First-principles data

We ran DFT (PBE) on Ga3PAsSb (#156) and found that its bulk modulus B is 57 GPa. When δ-NbN is calculated with DFT-LDA, the bulk modulus B is 353 GPa. Measurements on NbN (Fm-3m) find a bulk modulus of 348 GPa.